Calculated properties

NiSi [Pmmn, orthorhombic], sheared by +3.38% between the [001] and [010] axes by r2SCAN -> mean distance to the nearest neighbour 2.330 Å, shortest distance from Ni to its first shell of neighbours 2.330 Å, longest distance from Ni to its first shell of neighbours 2.687 Å
CoPtSi$_4$ [P4/mmm, tetragonal] by HSE06 -> highest zone-centre vibration of the computed cell 451.6 cm⁻¹
AgCu [P6$_3$/mmc, hexagonal] by LDA -> density of states within about 0.2 eV of the Fermi level 0.261 states/eV per atom, mean Fermi velocity 8.185 10⁵ m/s
LaCuOSe [P4/nmm, tetragonal] by HSE06 -> calculated band gap 2.69 eV; vs experiment: band gap = 2.8 eV (powder, diffuse reflectance absorption edge)